[DFT-r2SCAN] PtCu₈ (P3̄m1), (0001) slab: r²SCAN adsorption energy of H = -0.39 eV, r²SCAN adsorption energy of S = -1.56 eV, r2SCAN-calculated ΔΔE_ads(H − S) = 1.17 eV
[r²SCAN, quasi-harmonic to first order] PdHf8Ge4Te8 (R-3m): r²SCAN orientation-averaged coefficient of linear thermal expansion at 300 K = 11.4 ppm/°C, mean α_L (r²SCAN, 300–1000 K) = 11.7 ppm/°C, Grüneisen γ (300 K, r²SCAN) = 1.20, r2SCAN thermal pressure coefficient at 300 K = 1.93 MPa/K
[a learned potential, on slabs that it relaxed and DFT didn't] AgRh₂Te₄ (C2/m): average surface energy of the equilibrium crystal shape from slabs relaxed with a machine-learned potential rather than DFT = 0.71 J/m2, Wulff area fraction of the main facet family from slabs relaxed with a machine-learning potential but not with DFT = 22 %, equilibrium morphology flatness from MLFF-optimised slabs without DFT re-optimisation = 1.45, equilibrium morphology elongation (slabs optimised with an ML potential, not with DFT) = 1.1, sphericity Ψ of the Wulff construction from slabs optimized with a machine-learned interatomic potential and not with DFT = 0.91
[HSE06 with spin-orbit coupling where it matters, averaged at 300 K, over all directions] Ag₂HgSiTe₂Se₂ (C2): average hole effective mass (HSE06) = 0.47 mₑ
[HSE06+D3] CaTe (P6₃/mmc): mean atomic volume = 38 Å³/atom [observed: CaTe (Fm-3m): volume 31.93 Å³/atom (diffraction)]
[r²SCAN0] LiCa7Mg16F48 (P1): theoretical band gap = 4.7 eV
[DFT-HSE06] K₄PtIn₂ (P3̄m1): theoretical band gap = 0.0 eV
[DFT-HSE06] W₂MoSe₆ (P6₃/mcm): theoretical band gap = 1.6 eV
[r²SCAN+rVV10] RbNaIn2F6 (Pc): bulk elastic modulus = 44 GPa
[DFT-r2SCAN] Ba₈Hf₈O₂₃(O₂) (Pmmm): density ρ = 8.25 g/cm³, ΔE vs. competing phases = 31 meV per atom, atomization energy per atom = 6.91 eV/atom
[DFT-r2SCAN] Zr₄BN (Imma), (101) slab: surface formation energy = 1.9 J/m2
[r²SCAN+rVV10] Ta₃S (P4/nmm): bulk elastic modulus = 108 GPa
[r²SCAN+rVV10] WZnAl₂ (I4/mmm): density ρ = 8.68 g/cm³, ΔE vs. competing phases = -21 meV per atom, atomization energy per atom = 4.54 eV/atom, DOS at the Fermi level = 0.07 per eV per atom
[r²SCAN+rVV10] Ta₂O₅ (C2/m): magnetization M = 0.0 μ_B/atom
[DFT-r2SCAN] Ca₁₆Hf₁₅TeO₄₈ (P1): mean atomic volume = 13 Å³/atom
[DFT-r2SCAN] InAlO3 (C2/m): density ρ = 5.35 g/cm³, ΔE vs. competing phases = 37 meV per atom, atomization energy per atom = 5.45 eV/atom
[DFT-r2SCAN] Pd₆PtAu₂Cd₉ (Cmmm), (100) slab: surface formation energy = 1.0 J/m2
[DFT-r2SCAN] Mn₄ZnC₂ (Pnma): E_f = 0.0 eV/atom
[DFT-r2SCAN] TiPt₂Cd (Pmma): bulk elastic modulus = 163 GPa
[r²SCAN+rVV10] LaBi₆RuO₈(NO₃)₈ (Cm): density ρ = 5.74 g/cm³, ΔE vs. competing phases = 106 meV per atom, atomization energy per atom = 4.09 eV/atom
[DFT-r2SCAN] CdSe2O5 (C2/c): optical dielectric constant calculated with r2SCAN = 3.67
[DFT-HSE06] Mg₃CrN₄ (I4̄2m): theoretical band gap = 2.6 eV
[r²SCAN+rVV10] Ni(BF₄)F₂ (C2/m): mean atomic volume = 11 Å³/atom
[r²SCAN+rVV10] ordered CdTe₀.₇₅S₀.₂₅ (R3m), neutral cadmium vacancy (V(Cd)): net magnetic moment of the vacancy supercell relative to the pristine supercell = 0.00 μ_B
[r²SCAN+rVV10] ordered NaHoSn₀.₅Ge₁.₅Te₄ (Pm): E_f = -0.8 eV/atom
[r²SCAN+U] CdNi₃F₈ (R3̄): density ρ = 5.54 g/cm³, ΔE vs. competing phases = 34 meV per atom
[r²SCAN, against HSE06's band edges] enargite-type Cu₃PS₄, hydrogen at an interstitial site (Hᵢ): donor CTL below the CB minimum = 1.14 eV, acceptor ionisation energy (E_A − E_V) = 1.10 eV, depth of the defect's deepest level from the nearer band edge = 1.10 eV, E_f(H_i⁺, E_F = E_VBM) = 0.95 eV
[DFT-r2SCAN] AlSbO₄ (P2/c), (111̄) slab: surface formation energy = 1.4 J/m2
[r²SCAN+rVV10] SrCu₂SiS₄ (I4̄2m), (001) slab: surface formation energy = 0.5 J/m2
[HSEsol] In₁₇NbSb₆S₃₆ (Pm): magnetization M = 0.0 μ_B/atom
[DFT-PBEsol] LaRh₂B₂ (I4/mmm), (103) slab: WF = 3.8 eV
[DFT-r2SCAN] Cu₂CdZrO₄ (P2/c): magnetization M = 0.0 μ_B/atom